Crystal, Symmetry, System, Functional, Calculated electronic band gap [eV], experiment
orthorhombic NiSi, "Pmmn, no. 59", uniaxial strain ε = +2.4% along [010], WC, 0.0, "unstrained NiSi (Pnma): band gap = 0 eV (a metal, no gap)"
trigonal Mg3P2, "P-3m1, no. 164", -, GW (G₀W₀@PBE), 1.8, Mg3P2 (Ia-3): band gap = 1.6 eV (approximate value)
cubic Li6ZnCl8, "Fm-3m, no. 225", -, PBE, 4.4, -
monoclinic In2GaAlS6, "Cm, no. 8", -, PBEsol, 1.3, -
Na2GeO3, Cmc21, -, PBE+D3, 3.1, -
trigonal InAlN2, "P3m1, no. 156", uniaxial strain ε = +2.25% along [1-100], GLLB-SC, 2.0, "Al0.5In0.5N (alloy, wurtzite, P63mc): optical gap = 2.56 eV (film, sputtered on sapphire, degenerate n-type 10^20-10^21 cm-3, Burstein-Moss shifted)"
hexagonal Cu3PSb, "P-6m2, no. 187", at p = 10 GPa, PBEsol, 0.0, -
Co3NiSi8, C2/m, -, r²SCAN+rVV10, 0.0, -